* cobalt indium silicide Co₂In₂Si₃ (space group P3m1): DFT-r2SCAN density ρ 6.34 g/cm³, energy relative to the most stable decomposition products 53 meV per atom, cohesive energy per atom 4.29 eV/atom, D(E_F) 0.26 per eV per atom
* lithium zinc aluminum telluride LiZn₂AlTe₄ (space group I-42m): DFT-HSE06 theoretical band-gap energy 2.62 eV
* LiK₂CsGe₂Si₂ (space group P2₁2₁2₁): DFT-HSE06 theoretical E_g^dir 2.01 eV, theoretical band gap with SOC 1.95 eV
* NiB₂O₄ (space group C2/c): r2SCAN+U density ρ 4.16 g/cm³, energy relative to the most stable decomposition products 109 meV per atom
* Cu₂SiO₄ (space group P2/c): DFT-r2SCAN E_form -1.65 eV/atom
* GeBi₂Se (space group I4/mmm): r2SCAN+D4 average volume per atom 28.0 Å³ per atom
* rubidium cobalt oxide Rb₂CoO₃ (space group Cmce): DFT-HSE06 theoretical E_g^dir 3.12 eV
* AuPS₄ (space group P-1): rev-vdW-DF2 average volume per atom 25.4 Å³ per atom; vs experiment: volume = 26.50 Å³/atom (diffraction)
* CrGaMnCoN₄ (space group Amm2): DFT-r2SCAN maximum atomic magnetic moment μ_max 3.30 μ_B, saturation magnetic polarisation J_s 0.00 T, absolute DOS spin polarization at E_F 0.00 %
* thorium hafnium oxide Th₂HfO₆ (space group Pbcn), (110) surface plane: DFT-r2SCAN E_surf 1.30 J/m^2
* lanthanum niobium sulfide LaNbS₄ (space group Pc): r2SCAN+rVV10 theoretical E_g^dir 0.57 eV
* titanium niobium sulfide TiNb₃S₆ (space group Cmc2₁), j: 0.1, double counting: fixed, bands: pbesol, kelvin: 600: PBEsol+DMFT at 600 K with J = 0.1 eV and a fixed double counting share of the density of states projected onto magnetic ions at the poorer gap edge in dynamical mean-field theory (0 if there is no gap or a wide band sets it) 0.00 %